Simulation summary

According to SevenNet-0 (machine-learned potential), GaAsO4 [I-4] has a shear modulus (Hill average) of 14.65 GPa, a Young's modulus (Hill average) of 35.92 GPa, an elastic constant C11 of 44.24 GPa, an elastic constant C12 of -3.83 GPa, an elastic constant C13 of 21.23 GPa and an elastic constant C33 of 46.01 GPa.
According to r2SCAN, Zn6S2Se3Te [P3m1] has a lowest optical phonon at the zone centre (negative if imaginary) of 31.73 cm⁻¹, a mean lattice thermal conductivity at 300 K of 10.64 W/(m K), a lattice thermal conductivity across the c axis at 300 K of 11.86 W/(m K) and a mean lattice thermal conductivity at 300 K with a single isotope of each element of 11.10 W/(m K).
According to PBEsol, Ta8Si3Ge [P422] has a formation energy of -0.53 eV per atom.
At the r²SCAN+rVV10 level, PtCuTi [P63/mmc] shows a theoretical band gap of 0.00 eV.
At the r2SCAN level, MgCrF6 [R-3] shows a volume of 12.0 Å³ per atom. Experimentally, MgCrF6 (R-3) has a volume of 12.29 Å³/atom (diffraction).
According to WC, ZnRbCsSe [F-43m] has a formation energy of -0.55 eV per atom.
At the HSE06+BSE level, scandium oxide [C2/m] shows a binding energy of the lowest direct exciton of 0.574 eV, an energy of the lowest bright exciton of 5.152 eV and a refractive index at 589 nm with excitons of 2.138. As measured, Sc2O3 (cubic, Ia-3) has a refractive index of 1.9943 (at 589 nm).
According to MACE-MPA-0 (machine-learned potential), Co2CaSi2 [I4/mmm] (+3% uniaxial strain along [110]) has a volume of 15.3 Å³ per atom.
According to PBEsol+D3(BJ), Be6S5O [P31m] (remark: without LO-TO splitting) has a highest zone-center phonon of 701 cm⁻¹.
At the HSE06 level, FeVNb [Imma] (remark: without LO-TO splitting) shows a highest zone-center phonon of 418 cm⁻¹.
According to LDA, B20 chromium monosilicide has a density of states within about 0.2 eV of the Fermi level of 1.047 states/eV per atom.
According to HSE06, Bi2Sr2Ba [P-3m1] (on the lattice of BaSr2Sb2) has a theoretical band gap of 0.76 eV.
At the PBEsol level, Cs2LaKI6 [R3] shows a volume of 51.2 Å³ per atom.
According to PBEsol, Ca3Al2Te6 [R3] (-2% biaxial strain in the (0001) plane) has a lowest optical phonon at the zone centre (negative if imaginary) of 31.25 cm⁻¹.
According to HSE06, MgBe3Te4 [P-43m] has a theoretical smallest direct gap of 2.815 eV.
According to AM05, manganese gallium nitride [P4/mmm] (remark: not the ground state; doubtful: the cells may be in different spin or electronic states, so their differences needn't come from the stated change) has a density of states within about 0.4 eV of the Fermi level of 0.955 states/eV per atom and a largest spin moment on one atom of 1.676 μB. Measurements on Mn3GaN (cubic, Pm-3m) find an ordered moment of 2.34 μB (for Mn, 4.2 K).